DFT results

Bi1 Nb1 O4 (C2/c, #15) (under biaxial strain of +2% in the (001) plane, other dimensions fixed) was studied in r2SCAN, where its energy relative to the unstrained cell equals 8.526 meV/atom and its mean in-plane stress, positive in tension equals 4.828 GPa.

Within optB88-vdW, Ta3TiC2 (P-3m1) (remark: doubtful: it includes the strain energy of another functional's geometry) is found to have an energy of mixing from Ti2C and Ta2C in the P-3m1 structure of -4.377 meV/atom.

Al3 As2 P1 (Imm2, #44) (pressurized to 8 GPa) was studied in r2SCAN, where its lowest optical phonon at the zone centre (negative if imaginary) equals 93.86 cm⁻¹, its mean lattice thermal conductivity at 300 K equals 57.73 W/(m K) and its mean lattice thermal conductivity at 300 K with a single isotope of each element equals 57.73 W/(m K).

Within optPBE-vdW, Cl2 Cs1 Li1 (P4/nmm, #129) is found to have a formation energy of -2.15 eV/atom.

Al2 Eu1 Ga1 Si1 (I4mm, #107) was studied in LDA+U, where its density of states within about 0.2 eV of the Fermi level equals 0.462 states/eV per atom, its spin polarisation near the Fermi level equals 0.00 % and its largest spin moment on one atom equals 6.734 μB.

Cd3Pb2STe4 (R3m) was studied in r2SCAN, where its formation energy equals -0.44 eV/atom.

C4 Si1 Ti1 V2 (P3m1, #156) was studied in r2SCAN, where its density equals 4.070 g/cm³, its mean distance to the nearest neighbour equals 1.928 Å, its lattice constant a equals 3.183 Å, its lattice constant c equals 10.50 Å and its mean distance from the V site to its 4 nearest neighbours equals 1.946 Å.

Within PET-OMAD-S (machine-learned potential), Rh2 Ti1 (Cmmm, #65) (under biaxial strain of +1% in the (001) plane, other dimensions fixed) (remark: without LO-TO splitting) is found to have a highest zone-center phonon of 269 cm-1.

Na2 Ni3 (C2/m, #12) was studied in HSE06 (remark: doubtful), where its volume equals 17.9 Å³/atom.

Y2GeBrCl (C2/m) was studied in r2SCAN+D3(BJ), where its mean distance from Cl to its 3 nearest neighbours equals 2.809 Å and its mean distance from Br to its 3 nearest neighbours equals 2.954 Å.

AuZn (P4/nmm) was studied in SG4, where its volume equals 15.7 Å³/atom. In experiments on AuZn (Pm-3m), the volume is 15.48 Å³/atom (diffraction).

InGa4P3As2 (R3m) was studied in r2SCAN, where its electron effective mass equals 0.12 m_e.

Within r2SCAN, Bi3 Ga1 O1 (Pm3̄m, #221) is found to have a lowest optical phonon at the zone centre (negative if imaginary) of -51.65 cm⁻¹.

Cu3 Mo2 Ni1 Ti6 (I4mm, #107) was studied in LDA, where its theoretical band gap equals 0.00 eV.

Hf1 N6 Ti4 V1 (P4/mmm, #123) was studied in PBEsol (remark: without LO-TO splitting), where its highest zone-center phonon equals 656 cm-1.

ZnSiN2 (I-42d) (-1% biaxial strain in the (001) plane) was studied in PET-OMAD-S (machine-learned potential), where its volume equals 10.1 Å³/atom.

Hf2 S3 Ti1 (P6̄2c, #190) was studied in PBEsol, where its theoretical band gap equals 0.00 eV.

Mn1 Na2 S4 Sn1 (I4̄, #82) ((001) biaxial strain, ε = +1%) was studied in HSE06, where its theoretical band gap equals 3.03 eV. In the lab, unstrained NaSn0.5Mn0.5S2 (alloy, trigonal, R-3m) shows a band gap of 0.7 eV.

As3 P1 S6 (P2₁, #4) was studied in r2SCAN+D3(BJ)-ATM, where its electron effective mass equals 1.35 m_e.

Within HSE06, Cu1 Ge2 Zr1 (P4/nmm, #129) is found to have a volume of 16.5 Å³/atom.

Within HSE06, Mg2CdZnTe4 (R3m) is found to have a lowest optical phonon at the zone centre (negative if imaginary) of 26.32 cm⁻¹.

Within PBEsol, In2Al4P3As3 (P3m1) is found to have an electron effective mass of 0.36 m_e.

CaCdOS (P63mc) was studied in SG4, where its bulk modulus equals 70 GPa.

Within SevenNet-0 (machine-learned potential), Al1 Ni1 (Cmmm, #65) is found to have a highest zone-centre vibration of the computed cell of 375.9 cm⁻¹.

Within HSE06, Al2 Ca1 Ni3 (P6/mmm, #191) is found to have a formation energy of -0.50 eV/atom.

Within r2SCAN, Pd4 Pt4 Zr1 (Cm, #8) is found to have a volume of 15.5 Å³/atom.

As6 Si1 Sn5 (Cm, #8) was studied in PET-MAD-S 1.6+D3(BJ) (machine-learned potential), where its formation energy equals -0.05 eV/atom.

Within LDA, Ag3 Br4 Cs1 (Pm3̄m, #221) is found to have a theoretical band gap of 0.49 eV.

Within HSE06+D3(BJ), Al1 Ga1 In2 O6 (Cm, #8) is found to have a bulk modulus of 80 GPa.

Ca2 Cu1 O3 (Immm, #71) ((100) biaxial strain, ε = -2%) was studied in HSE06 (remark: without LO-TO splitting), where its highest zone-center phonon equals 724 cm-1. Experimentally, unstrained Ca2 Cu1 O3 (Immm) has a highest zone-centre phonon of 670 cm⁻¹ (powder, FTIR transmission).

Within PET-OMat-S (machine-learned potential), ScAlNAs (R3m) is found to have a volume of 18.1 Å³/atom.

Within PET-OMat-S+D3(BJ) (machine-learned potential), BeO (P63/m) (at 6 GPa) is found to have a mean lattice thermal conductivity at 300 K of 105.6 W/(m K), a lattice thermal conductivity across the c axis at 300 K of 68.23 W/(m K), a lattice thermal conductivity along the c axis at 300 K of 180.5 W/(m K) and a mean lattice thermal conductivity at 300 K with a single isotope of each element of 106.1 W/(m K). Experimentally, BeO (P63mc) at ambient pressure has a thermal conductivity of 2.1 W/(cm K) (ceramic, 98% BeO) and a thermal conductivity of 2.2 W/(cm K), or 220 W/(m K) (ceramic, 99.5% BeO). Experimentally, BeO (bromellite, P63mc) at ambient pressure has a thermal conductivity of 370 W/(m K) (in the basal plane).